- Zr3S5Se [R3]: DD-PBE0 theoretical minimum vertical band gap 1.971 eV
- NSe2O [P-1], at 1 GPa: HSE06+D3(BJ) theoretical minimum vertical band gap 1.976 eV
- RbTaSCl4 [C2], +1% biaxial strain in the (010) plane: DFT-HSE06 theoretical minimum vertical band gap 3.614 eV
- YGaAl2N4 [Pmm2]: DD-r2SCANH theoretical minimum vertical band gap 4.178 eV
- LuSe2 [C2/m]: B3LYP theoretical minimum vertical band gap 2.827 eV
- calcium disulfide [I4/mcm]: DFT-r2SCAN theoretical minimum vertical band gap 2.434 eV
- B1 calcium selenide, +1% uniaxial strain along [111]: DFT-r2SCAN theoretical minimum vertical band gap 3.433 eV [experiment: unstrained CaSe (Fm-3m): smallest direct gap 4.9 eV]
- Al3PSb2 [I-4m2], -4.5% biaxial strain in the (001) plane, other dimensions held: DFT-HSE06 theoretical minimum vertical band gap 1.373 eV
- Cs2BaCd2Se4 [C2/m], +1.2% uniaxial strain along [100]: BEEF-vdW theoretical minimum vertical band gap 1.406 eV
- HfSi3C4 [Amm2]: DFT-PBEsol theoretical minimum vertical band gap 1.584 eV
- Li2YAlSeS3 [Pm], on the lattice of Li2YScSeS3: DFT-HSE06 theoretical minimum vertical band gap 2.532 eV
- chalcopyrite AgGaS2 [I-42d], +1.5% biaxial strain in the (110) plane: DD-r2SCANH theoretical minimum vertical band gap 2.526 eV [experiment: unstrained AgGaS2 (I-42d): band gap 2.62 eV (298 K)]